Compound & Symmetry & Functional & Mean atomic volume [Å³/atom] & expt. \\
\hline
B3 aluminum phosphide & - & DFT-LDA & 20.1 & - \\
transjordanite (dinickel phosphide) & - & PBE+U & 12.1 & volume = 11.17 Å³/atom (diffraction) \\
Heusler Ni₂TiSn & - & r2SCAN0 & 13.7 & volume = 14.11 Å³/atom (diffraction) \\
rock-salt EuTe & Fm-3m & HSEsol & 35.0 & volume = 35.68 Å³/atom (diffraction) \\
D024 TiPd₃ & P6₃/mmc & DFT-LDA & 14.1 & TiPd3 (Pm-3m): volume = 13.94 Å³/atom (diffraction) \\
LiCaAlF₆ (LiCAF) & P3̄1c & BLYP & 12.3 & volume = 11.57 Å³/atom (diffraction) \\
Ba₃Dy₂P₄S₁₆ & Pbcn & DFT (PBEsol) & 24.1 & volume = 24.72 Å³/atom (293 K, diffraction) \\
GdRh₂Si₂ & I4/mmm & revPBE+D3 & 15.8 & - \\